Compound & Symmetry & Case & Method & Remark & Phonon-limited resistivity at 300 K [μΩ cm] & experimental value \\
\hline
MoSnTi$_2$ & Ama2, No. 40 & - & DFT (r2SCAN) & doubtful & 205.6 & - \\
InGe2Te3 & P-3m1 & - & DFT (PBEsol) & - & 51.6 & - \\
Ag$_2$InY & Fm-3m, No. 225 & - & DFT (PBEsol) & - & 20.4 & - \\
Zr2W3N5 & P-6m2 & - & DFT (PBEsol) & - & 53.1 & - \\
ScTiB4 & P6/mmm & 2 + 2 superlattice & DFT (r2SCAN) & - & 11.4 & - \\
AlAsC$_2$Hf$_4$ & P-6m2, No. 187 & in the Hf$_4$SnC$_2$As lattice & DFT (PBEsol) & - & 27.3 & - \\
CaGe$_2$Ru$_2$ & I4/mmm, No. 139 & - & DFT (r2SCAN) & - & 27.1 & - \\
Nb4TaMo3 & P4/mmm & - & DFT (PBEsol) & - & 7.4 & - \\
CN$_3$Nb$_2$W$_2$ & Amm2, No. 38 & in the Ta$_2$Nb$_2$CN$_3$ lattice & DFT (PBEsol) & - & 17.9 & - \\
Ir$_3$Zn & Cmmm, No. 65 & - & DFT (PBEsol) & - & 14.4 & - \\
CrB-type niobium monoboride & - & - & DFT (r2SCAN) & - & 9.7 & resistivity 64.5 μΩ cm (293 K, compiled value from a 1956 measurement) \\
BaCu$_2$Si & R-3m, No. 166 & - & DFT (r2SCAN) & - & 24.1 & - \\